Calculated properties

rhombohedral GeTe, uniaxial [11-20] strain of +3% by r2SCAN → V/N 28.2 Å³ per atom [observed: unstrained GeTe (Fm-3m): volume 26.81 Å³/atom (diffraction)]
Ni1 Si4 Zr1 (No. 166) by r²SCAN+rVV10 → V/N 15.5 Å³ per atom